Calculated properties

| formula | space group | system | theory | remark | result | lab value |
|---|---|---|---|---|---|---|
| CrTeCl | Pmmn | - | r²SCAN+rVV10 | the magnetic order is undecided | maximum local magnetic moment 2.99 μ_B; saturation magnetic polarisation J_s 0.50 T; Fermi-level spin polarization magnitude 68 %; FM stabilisation energy against the most favourable competing order 1 meV per magnetic atom | - |
| chalcopyrite ZnSnP2 | - | - | r²SCAN | - | bulk modulus B_0 74 GPa | bulk modulus = 69.4 GPa (chalcopyrite, 298 K) |
| Co21Sn2B6 | Fm-3m, no. 225 | - | r²SCAN+DMFT at 600 K with a fixed double counting | - | DMFT magnetic-ion character of the band-edge states (lesser of the two edge values, 0 if there is no gap or a broad band defines it) 0.00 %; average long-lived magnetic moment of the Co atoms from DMFT 0.34 μ_B | - |
| Cu3AsSe2S2 | C2, no. 5 | - | r²SCAN | - | E_form -0.23 eV/atom | - |
| V2SiC | P6_3/mmc, no. 194 | - | r²SCAN | - | net magnetic moment μ 0.00 Bohr magnetons per atom | - |
| Ca4IrO6 | R-3c, no. 167 | - | r²SCAN | the magnetic order is undecided | net magnetic moment μ 0.09 Bohr magnetons per atom | - |
| Cs2AgAlF6 | R-3m, no. 166 | - | r²SCAN | - | cell volume per atom 17.4 Å³/atom | - |
| LiAlSe2 | Pna2_1, no. 33 | - | r²SCAN+rVV10 | - | cell volume per atom 23.0 Å³/atom | - |
| BiMoO4 | Cmcm, no. 63 | - | r²SCAN | - | shear modulus G 66 GPa; Young modulus 170 GPa | - |
| AlNbO4 | C2/m, no. 12 | - | r²SCAN | - | cell volume per atom 10.3 Å³/atom | - |
| Cu2VO5 | Pnnm | - | r²SCAN+U | - | cell volume per atom 13.1 Å³/atom | - |
| Sb2AsS2 | C2/m | - | r²SCAN+rVV10 | - | cell volume per atom 24.5 Å³/atom | volume = 24.04 Å³/atom (diffraction) |
| Cu6CrO8 | Fm-3m | - | HSE | - | calculated electronic band gap 1.98 eV | - |
| TlFeO3 | Pnma, no. 62 | start: HSE06 | spin-polarised G0W0@HSE06 | - | onset of empty d states above E_C in HSE06-based G0W0 1.59 eV | - |
| MgMnTe2 | P-4m2, no. 115 | - | r²SCAN | - | shear modulus G 13 GPa; Young modulus 35 GPa | - |
| Ta2WRe | Fm-3m | (110) surface | r²SCAN | - | electron work function 4.73 eV | - |
| Na3Zn2O4 | Pnnm, no. 58 | - | r²SCAN | - | mass density 3.96 g/cm³; signed distance to the hull of all other phases (positive above) 61 meV/atom; cohesive energy per atom 3.38 eV/atom; D(E_F) 0.39 per eV per atom | - |
| Th3As4 | I-43d | - | r²SCAN | - | cell volume per atom 25.2 Å³/atom | - |
| Ti2MnCu | Fm-3m, no. 225 | (110) surface, non-spin-polarized | r²SCAN | - | surface energy σ 2.26 J/m² | - |
| Sr3CoNbO7 | Aea2, no. 41 | (100) surface | r²SCAN | - | surface energy σ 0.95 J/m² | - |
| Fe5Rh3 | Im-3m | - | r²SCAN | - | shear modulus G 105 GPa; Young modulus 269 GPa | - |
| Ba3V2O8 | R-3m | - | r²SCAN | - | net magnetic moment μ 0.00 Bohr magnetons per atom | - |
| Ti3SbN | Imma | (031) surface | r²SCAN | - | surface energy σ 1.53 J/m² | - |
| Sr4Mn3O10 | Cmce | - | r²SCAN+U | - | reduction potential vs. Li 2.42 V; Q_red (first step, Li uptake) 34 mAh/g | - |
| AgBi5Nb4O18 | Cm | - | HSE06 with spin-orbit coupling | - | calculated electronic band gap 3.21 eV | - |
| Na4CrO5 | I4, no. 79 | - | r²SCAN+U | - | cell volume per atom 11.9 Å³/atom | - |
| ZnC2O4 | P21/c | - | HSE | relaxed again to a volume 8% larger than its try's | HSE06 bulk modulus 45 GPa; HSE06 shear modulus G 30 GPa; HSE06 Young's modulus 73 GPa | - |
| Ruddlesden–Popper Sr3V2O7 | - | - | r²SCAN+U | - | bulk modulus B_0 144 GPa | - |
| CaIn | I4/mmm, no. 139 | - | r²SCAN+rVV10 | - | net magnetic moment μ 0.00 Bohr magnetons per atom | - |
| V2Mo2O11 | R-3m, no. 166 | - | r²SCAN+U | - | net magnetic moment μ 0.00 Bohr magnetons per atom | - |
| D03 TaW3 | - | (111) surface | r²SCAN | - | surface energy σ 3.81 J/m² | - |
| Zr3ZnS | Cmcm, no. 63 | - | the RPA on the bulk modulus (on r²SCAN's orbitals) | - | RPA bulk modulus 120.8 GPa | - |